C12H8O4 (P-1): theory against experiment

### Volume
| source | value | notes |
|---|---|---|
| r²SCAN+rVV10 | 9.06 Å³/atom | calculated |
| lab | 9.79 Å³/atom | diffraction |